Computed values

GGA-PBEsol gives L10 FeNi (space group P4/mmm) a total magnetic moment per atom of 1.60 μ_B/atom. Experimentally, Fe0.5Ni0.5 (alloy, Fm-3m) has a saturation moment per atom of 1.69 μB (experimental value quoted from Swartzendruber et al.).